| compound | space group | method | V/N [Å³/atom] | expt. |
|---|---|---|---|---|
| SnSb (tin antimonide) | P-6m2, hexagonal | GGA-PBE | 28 | SnSb (Fm-3m): volume = 28.79 Å³/atom (diffraction) |